Calculated properties

Compound & Symmetry & System & Theory & Remark & Result & measured \\
\hline
Sr3GeO & Pnma & +1.5% biaxial strain in the (001) plane & sX-LDA & - & theoretical band gap 0.46 eV & - \\
Hg4 Pb1 S3 Se2 & #44 & - & HSE06 hybrid DFT & - & theoretical smallest direct gap 0.733 eV & - \\
Cu1 Fe1 Rb1 Te2 & #119 & - & DFT (PBEsol) & not the ground state & average DOS within approximately ±0.2 eV of the Fermi level 0.735 states/eV per atom; spin polarization ratio near the Fermi energy -55.92 %; largest on-site spin moment 2.884 μ_B & - \\
Nb2V2Si4As3P & I4mm & - & HSE06 hybrid DFT & - & theoretical band gap 0.00 eV & - \\
Cr10 Mn1 W1 & #2 & - & PET-OMat-S (machine-learned potential) & - & bulk elastic modulus 199 GPa & - \\
Ta3W2Mo3 & Immm & +2.4% uniaxial strain along [010] & r2SCAN meta-GGA & - & average DOS within approximately ±0.2 eV of the Fermi level 0.459 states/eV per atom; elastic strain energy 7.470 meV/atom; uniaxial stress σ (positive in tension) 5.795 GPa & - \\
Cr1 Hf4 N6 Nb1 & #38 & - & PET-OMat-S (machine-learned potential) & - & lowest zone-center optical phonon frequency (negative if imaginary) 117.8 cm^-1 & - \\
TiTa2Cu & P4mm & - & PBEsol+SOC & - & average DOS within approximately ±0.2 eV of the Fermi level 1.003 states/eV per atom; average Fermi velocity 3.289 10⁵ m/s & - \\
Co3 In3 Pd2 & #189 & fixed Pd$_2$Au$_3$In$_3$ cell & vdW-DF-C09 & - & spin polarization ratio near the Fermi energy -69.97 %; largest on-site spin moment 1.675 μ_B & - \\
Au1 Cu1 La2 & #26 & - & r²SCAN+D3(BJ) & - & formation energy per atom -0.50 eV atom⁻¹ & - \\
MoW3 & Cmcm & on the lattice of MoCr3 & r2SCAN meta-GGA & - & theoretical band gap 0.00 eV & - \\
Cr2Ga2Se5 & P-3m1 & - & PBEsol+DMFT & - & largest persistent d-electron local moment in the paramagnet 4.061 μ_B; instantaneous d-shell moment (maximum over sites) 4.177 μ_B & - \\
chalcopyrite CuBSe$_2$ & - & - & SOGGA11 & - & theoretical smallest direct gap 1.013 eV & - \\
Cu1 Ni2 Se6 & #12 & - & rVV10 & - & volume 19.3 Å³ per atom & - \\
Te4 Ti3 & #166 & - & DFT-LDA & - & formation energy per atom -0.44 eV atom⁻¹ & - \\
ScTaCoSi2 & C2/m & +2% biaxial strain in the (010) plane & DFT (PBEsol) & - & volume 14.8 Å³ per atom & - \\
Cs3 F1 H2 & #164 & - & DFT-LDA & doubtful: it includes the strain energy of another functional's geometry & energy relative to the Cmcm phase -0.80 meV/atom & - \\
Fe1 Si2 & #191 & - & DFT-LDA & - & magnetic moment per atom 0.81 Bohr magnetons per atom & - \\
Cs1 Ga1 Hg2 Te4 & #23 & - & PBEsol+D3(BJ) & doubtful: it relaxed to a cell whose proportions differ from the given one's by over 8% & volume 33.3 Å³ per atom & - \\
Cs1 K5 Sb2 & #156 & - & r2SCAN meta-GGA & - & volume 45.3 Å³ per atom & - \\
C4 Cu2 K1 Rb1 & #123 & - & DFT (PBEsol) & - & theoretical band gap 1.80 eV & - \\
O6 Sb2 Zn1 & #12 & fixed ZnV$_2$O$_6$ cell & DFT-LDA & - & conduction-band effective mass 0.21 m0 & - \\
Cu2 Ir2 Ru3 & #166 & - & DFT-LDA & - & average DOS within approximately ±0.2 eV of the Fermi level 0.868 states/eV per atom & - \\
C$_{10}$H$_8$ & #14 & at 0.5 GPa & rVV10 & - & volume 8.9 Å³ per atom & C10H8 (P21/c) at ambient pressure: volume = 9.50 Å³/atom (80 K, diffraction) \\